Computed values

orthorhombic Hg₂SSe (Pmc2₁)
functional: DFT-PBEsol
cell length a: 4.250 angstrom
unit-cell parameter b: 7.373 angstrom
c lattice constant: 6.953 angstrom
calculated density: 7.807 g/cm3
average nearest-neighbor distance ⟨dNN⟩: 2.580 angstrom

Ba2Te3 (I41md)
functional: MACE-MPA-0 (machine-learned potential)
formation energy: -1.43 eV per atom

lonsdaleite Si
functional: modified Tersoff (force field)
GH: 65.06 GPa
Young's modulus E in the Hill approximation: 160.1 GPa
ΔE vs. the cubic diamond phase: 0.000 meV atom⁻¹
Poisson's ratio from the Hill-averaged bulk and shear moduli: 0.231
HV (empirical estimate): 9.824 GPa
longitudinal sound speed in the polycrystalline material: 8.927 km s⁻¹
observed: Si (Fd-3m): shear modulus 63.7 GPa (300 K), Young's modulus 179 GPa (single crystal, 298 K, whisker), longitudinal speed of sound 9.05 km/s (average value); Si (cubic, Fd-3m): Knoop hardness 1150 kgf/mm², or 11.28 GPa (298 K); Si (diamond cubic, Fd-3m): Poisson's ratio 0.28 (300 K, (100) orientation)

rhombohedral GeSb₂Se₂Te₂ (R3̄m), at 3 GPa
functional: DFT-PBEsol
cell volume per atom: 24.9 Å³/atom

orthorhombic BaSrTi₂O₆ (barium strontium titanium oxide) (Amm2), on the lattice of BaCaTi2O6
functional: RPBE
remark: doubtful
hole effective mass (harmonic mean over directions): 1.520 mₑ

tetragonal Ta₃NbC₄ (tantalum niobium carbide) (I4/mmm), -2.25% uniaxial strain along [100]
functional: DFT-PBEsol
c lattice constant: 8.922 angstrom
calculated density: 13.17 g/cm3
average nearest-neighbor distance ⟨dNN⟩: 2.170 angstrom
min. Nb–1NN distance: 2.170 angstrom
distance from niobium to the furthest atom in its first coordination sphere: 2.242 angstrom
mean ε_trans: 0.285 %

FeTaO2Se2 (Cmmm)
functional: DFT-PBEsol
remark: not the ground state
calculated density: 7.538 g/cm3
average nearest-neighbor distance ⟨dNN⟩: 2.159 angstrom
cell length a: 6.882 angstrom
unit-cell parameter b: 8.774 angstrom
c lattice constant: 3.114 angstrom
average Fe-site bond length (2 nearest neighbors): 2.184 angstrom

monoclinic In₂Al₂S₃Se (Pm), -0.75% biaxial strain in the (010) plane
functional: HSE06@PBE
calculated VBM–CBM gap: 2.07 eV

tetragonal TaAs (tantalum arsenide) (I4₁md), -3% biaxial strain in the (110) plane
functional: DFT-PBEsol
cell length a: 3.404 angstrom
c lattice constant: 11.25 angstrom
calculated density: 13.05 g/cm3
average nearest-neighbor distance ⟨dNN⟩: 2.524 angstrom
min. As–1NN distance: 2.524 angstrom
distance from arsenic to the furthest atom in its first coordination sphere: 2.622 angstrom
observed: unstrained TaAs (I41md): a = 3.431, c = 11.625 Å

tetragonal EuGa₃Al intermetallic (I4mm), +0.8% uniaxial strain along [001]
functional: DFT-PBE
largest local spin magnetic moment μ_spin: 6.556 μ_B
strain energy Es: 0.262 meV atom⁻¹
axial stress under uniaxial loading (tensile positive): 0.643 GPa

ZrVSe4 (Pc)
functional: SCAN
remark: doubtful: it includes the strain energy of another functional's geometry
formation energy: -0.98 eV per atom

cubic HGaO₂ (P2₁3)
functional: DFT-PBEsol
formation energy: -1.57 eV per atom
observed: HGaO2 (Pnma): formation enthalpy -705.1 kJ/mol (powder, from solubility measurements and heat-capacity entropy)